zirconium monosulfide (ZrS) in P4/nmm, no. 129, Sc_{Zr}, substituted fraction x = 1/16 / HSE06 / density of states within about 0.4 eV of the Fermi level 0.473 states/eV per atom
AgF12P2 in P-1, no. 2 / vdW-DF3-opt2 (remark: doubtful: it includes the strain energy of another functional's geometry) / formation energy -2.28 eV per atom
Ir4Ti4Zr5 in I4/m, no. 87, (110) surface plane, slab thickness = 22.4 Å / HSE06 / work function 3.43 eV
S2Sc6Se3Si in C2/m, no. 12, (010) surface plane, slab thickness = 16.8 Å / r²SCAN / mean distance to the nearest neighbour 2.618 Å / distance between the film's outermost nuclei 15.47 Å / shortest distance between two atoms 2.503 Å
AgY4Zn in P4/mmm, no. 123, (110) surface plane, slab thickness = 5.0 Å / PBEsol / surface energy 1.03 J/m²
ZrIrP in P-62m / PBEsol / density of states within about 0.2 eV of the Fermi level 0.703 states/eV per atom / shear modulus (Hill average) 79.60 GPa / Young's modulus (Hill average) 214.4 GPa / elastic constant C11 364.8 GPa / elastic constant C12 170.4 GPa / elastic constant C13 180.7 GPa
Fe3Pt2Ni in C2/m, (100) surface, 12.8 Å film / r2SCAN+rVV10 / work function 5.03 eV
AsSe2 in C2/m, no. 12 / rVV10 / hole mass (harmonic mean over directions) 0.381 m_e
Hf3MnSn2Zr3 in P-62m, no. 189, As_{Sn}, dopant: As, 25% / r²SCAN / lattice constant a 7.756 Å / lattice constant c 3.571 Å / mean distance from the doped site to its 9 nearest neighbours 2.921 Å / change in volume per atom -2.303 %
InN3Sc4 in P63/mmc, no. 194 / vdW-DF2 / density of states within about 0.4 eV of the Fermi level 0.275 states/eV per atom
ordered K0.5Na0.5C in Pnma, no. 62, (010) surface plane, slab thickness = 10.9 Å / r2SCAN+D3(BJ)-ATM / electron affinity 0.75 eV
C4HfMoZr2 in R3m, no. 160, W_{Mo}, substituted fraction x = 1/4 / r²SCAN (remark: doubtful: the cells may differ in a second way, such as a distortion that only some of them made, so their differences needn't come from the stated change) / lattice constant a 3.259 Å / lattice constant c 31.78 Å / mean distance from the doped site to its 6 nearest neighbours 2.219 Å / change in volume per atom 0.330 %
Zn3Al3AsP2S3 in Cm / PET-OMat-S (machine-learned potential) / transverse speed of sound in a polycrystal 3.417 km/s / elastic Debye temperature 410.2 K
C3Si7 in I-4m2, no. 119, v_{Si}⁰ (site 3 of 4), 50 atoms per supercell / mBEEF / density of states within about 0.4 eV of the Fermi level 0.052 states/eV per atom
scheelite-type gadolinium vanadate, (001) surface plane, slab thickness = 11.3 Å / r²SCAN / surface energy 0.82 J/m²
dichromium boride (Cr2B) in Fddd, no. 70, (010) surface plane, slab thickness = 3.6 Å / PBEsol / work function 4.18 eV [measured: Cr2B (Fddd): work function 2.46 eV (extrapolated to 0 K from linear high-temperature dependence)]
ordered GaTe0.25Se0.75 in P21/m, no. 11, v_{Ga}⁰ (site 1 of 4), relative to the pure elements, supercell of 32 atoms / rVV10 / formation energy 2.23 eV
CLu2S3Sc2 in Cmmm, no. 65 / r²SCAN / density of states within about 0.4 eV of the Fermi level 0.288 states/eV per atom / energy of mixing from Sc4CS3 and Lu4CS3 in the Cmmm structure 24.48 meV/atom
F8Ge2V in C2/m, no. 12, Va_{F}⁰ (next to 1 V), 33 atoms per supercell / r2SCAN+D3(BJ) / calculated gap between filled and empty levels 0.000 eV
Ni8N in Fm-3m, (111) surface, 8.2 Å film / HISS / largest spin moment on one atom 0.970 μB
BeCd2SeTe2 in I-4m2, no. 119 / PET-OMat-S (machine-learned potential) / formation energy -0.45 eV per atom
AgGaP2S2Se4 in C2, no. 5 / HSE06+D3 / onset of strong absorption (10 per μm) 3.254 eV / reflectance at 589 nm 23.71 % / refractive index at 589 nm 2.898 / extinction coefficient at 589 nm 0.021 / refractive index at 193 nm 2.568 / extinction coefficient at 193 nm 1.872
LaScSe3 in P21/m, no. 11 / HSE06 / lattice constant a 6.207 Å / lattice constant b 4.185 Å / lattice constant c 10.53 Å / density 5.113 g/cm³ / mean distance to the nearest neighbour 2.733 Å / β of the conventional cell 92.43 °
ordered SrPdSi0.5Ge2.5 in Amm2, no. 38 / TPSS (remark: doubtful: it includes the strain energy of another functional's geometry) / formation energy -0.57 eV per atom
Nb2Mo3 in R-3m / r²SCAN / volume 16.5 Å³ per atom
Ag2SeO4 in Fddd / HSE06 / calculated widest gap near the Fermi level 2.193 eV / calculated gap between filled and empty levels 2.193 eV
InIr2Mg in P4/mmm, no. 123, Ir_{In}⁰, 32 atoms per supercell / r²SCAN / mean outward shift of the defect site's first shell of neighbours -0.062 Å / largest shift of a host atom 0.063 Å
As4K7Nb in Pmn21, no. 31, Sr_{K} (3-fold site), substituted fraction x = 1/14 / HISS / calculated widest gap near the Fermi level 1.017 eV / calculated gap between filled and empty levels 0.558 eV / net spin moment of the cell 1 μB / largest spin moment on one atom 0.071 μB [measured: undoped As4K7Nb (Pmn21): band gap 1.8 eV]
Co2NiPt2 in Amm2, no. 38 / r²SCAN / net magnetic moment 1.10 μB per atom
Al6Au3Sr2 in P-62m, no. 189, (10-10) surface plane, slab thickness = 6.9 Å / r²SCAN / work function 3.43 eV
CoNi2Zn in I4/mmm, (100) surface, 5.3 Å film / r2SCAN+rVV10 / net magnetic moment 0.75 μB per atom
Ba2Sr2P2O in I4/mmm, (100) surface, 7.2 Å film / SevenNet-l3i5 (machine-learned potential) / surface energy 0.60 J/m²